With r2SCAN meta-GGA, we obtain for USm₂S₅ [Pnma, #62] (remark: without LO-TO splitting) a highest optical phonon frequency at Γ of 336 cm^-1.
With r2SCAN meta-GGA, we obtain for Au₂SrO₄ [I4₁/a, #88] (remark: without LO-TO splitting) a highest optical phonon frequency at Γ of 624 cm^-1.
Calculations on CoLiRb₂H₆ [P-3m1, #164] with r2SCAN meta-GGA (remark: without LO-TO splitting) yield a highest optical phonon frequency at Γ of 1744 cm^-1.
With r2SCAN meta-GGA, we obtain for normal spinel magnesium gallate (remark: without LO-TO splitting) a highest optical phonon frequency at Γ of 703 cm^-1. Measurements on MgGa2O4 (alloy, Fd-3m) find a highest zone-centre phonon of 744 cm⁻¹ (Raman).
Calculations on Er2Mn2O7 [Fd-3m] with r2SCAN+U (remark: without LO-TO splitting) yield a highest optical phonon frequency at Γ of 718 cm^-1. Experimentally, Er2Mn2O7 (Fd-3m) has a highest zone-centre phonon of 596 cm⁻¹ (powder, Raman).
With r2SCAN meta-GGA, we obtain for Mg₂Na₃P₅O₁₆ [P2/c, #13] (remark: without LO-TO splitting) a highest optical phonon frequency at Γ of 1299 cm^-1.
Calculations on Ir₂BaO₆ [P-31m, #162] with r2SCAN meta-GGA (remark: without LO-TO splitting) yield a highest optical phonon frequency at Γ of 681 cm^-1.
Calculations on Te₂SO₄F₆ [P2₁2₁2₁, #19] with r2SCAN meta-GGA (remark: without LO-TO splitting) yield a highest optical phonon frequency at Γ of 1144 cm^-1.
With r2SCAN meta-GGA, we obtain for ScAgSrS₃ [P2₁/m, #11] (remark: without LO-TO splitting) a highest optical phonon frequency at Γ of 306 cm^-1.
Calculations on Eu2MgSi2O7 [P-421m] with r2SCAN meta-GGA (remark: without LO-TO splitting) yield a highest optical phonon frequency at Γ of 1006 cm^-1.
With r2SCAN+U, we obtain for W₂MgO₆ [Pmn2₁, #31] (remark: without LO-TO splitting) a highest optical phonon frequency at Γ of 864 cm^-1.
With r2SCAN meta-GGA, we obtain for ZnKB₃O₆ [P-1, #2] (remark: without LO-TO splitting) a highest optical phonon frequency at Γ of 1471 cm^-1.